With HSE06 hybrid DFT, we obtain for RuAl₂ (space group Pmmm) a calculated band gap of 0.00 eV. Experiment gives RuAl2 (Fddd) a band gap of 0.3 eV (polycrystal, 95% dense, Arrhenius fit of resistivity above 500 K).
With HISS+SOC, we obtain for SnSiC (space group Cm) (on the lattice of GeSiC) a calculated band gap of 0.00 eV.
With r2SCAN meta-GGA, we obtain for Pt₄VTa₃ (space group I4/mmm) a calculated band gap of 0.00 eV.
Calculations on Ag₂CaGe₂ (space group I4/mmm) (lattice fixed to that of CaNi₂Ge₂) with HSE06 hybrid DFT yield a calculated band gap of 0.00 eV.
Calculations on ordered Cd₀.₂Zn₀.₈S₀.₈Te₀.₂ (space group R3m) with optB88-vdW (remark: doubtful: the gap is so narrow that the bands may be crossed or inverted) yield a calculated band gap of 0.11 eV.
With r2SCAN meta-GGA, we obtain for Rh₃NaB (space group P6/mmm) a calculated band gap of 0.00 eV.
With r2SCAN meta-GGA, we obtain for Pd₂ScMg₂ (space group C2/m) (ε_[001] = +1.6%, uniaxial) a calculated band gap of 0.00 eV.
With TASK, we obtain for YVO4 (space group I41/amd) (+0.5% uniaxial strain along [001]) a calculated band gap of 3.77 eV. In the lab, unstrained YVO4 (I41/amd) shows a band gap of 3.5 eV (host of activated phosphor).
Calculations on PdTa₂ (space group P4/nmm) ([001]–[100] shear strain: +2.25%) with r2SCAN meta-GGA yield a calculated band gap of 0.00 eV.
Calculations on caesium tellurate (space group I4̄2m) (lattice fixed to that of Rb₂TeO₄) with r2SCAN meta-GGA yield a calculated band gap of 3.83 eV.
Calculations on fcc copper (+2% [001] uniaxial strain, lateral dimensions fixed) with HSE06 hybrid DFT yield a calculated band gap of 0.00 eV. As measured, unstrained Cu (Fm-3m) has a band gap of 0 eV (a metal, no gap).
Calculations on platinum monosulfide (space group P4₂/mmc) (ε_[100] = +1%, uniaxial) with GW (G0W0@r²SCAN) yield a calculated band gap of 1.32 eV. Experimentally, unstrained PtS (P42/mmc) has a band gap of 0.64 eV (thermal gap).
With r²SCANh, we obtain for Ca₂PI (space group R3m) a calculated band gap of 2.59 eV.
With HSE06 hybrid DFT, we obtain for In₂KBr₃ (space group Immm) a calculated band gap of 2.71 eV.
With DFT (PBEsol), we obtain for Pb₃Ge₂Se₂Te₃ (space group Imm2) (lattice fixed to that of Pb₃Sn₂Se₂Te₃) a calculated band gap of 0.36 eV.
With r²SCAN+rVV10+SOC, we obtain for Ga₅InBAs₇ (space group R3m) a calculated band gap of 0.00 eV.
Calculations on V₃Ti₂C₄ (space group C2/m) (at 8 GPa) with HISS yield a calculated band gap of 0.00 eV.
With rVV10, we obtain for SnSi₂P₃ (space group P1) (remark: doubtful: it relaxed to a cell whose proportions differ from the given one's by over 8%) a calculated band gap of 0.13 eV.
Calculations on Hf₂ZrSSe₅ (space group P3m1) (at 0.5 GPa) with DSH yield a calculated band gap of 1.15 eV.
With HSE06 hybrid DFT, we obtain for TiW₃ (space group Ama2) (lattice fixed to that of W₃Mo) a calculated band gap of 0.00 eV.
With HSE06 hybrid DFT, we obtain for In₃Nb₂HfTi₆ (space group Cmmm) ((001) biaxial strain, ε = +2.4%) a calculated band gap of 0.00 eV.
With HSE06 hybrid DFT, we obtain for RuScSr₂O₆ (space group Fm3̄m) (remark: not the ground state) a calculated band gap of 1.85 eV.
With HSE06 hybrid DFT, we obtain for ZnCu₄Er (space group F4̄3m) (lattice fixed to that of ScCu₄Zn) a calculated band gap of 0.00 eV.
With PBEsol+DMFT, we obtain for La2Co8AlGa (space group Immm) a calculated band gap of 0.00 eV.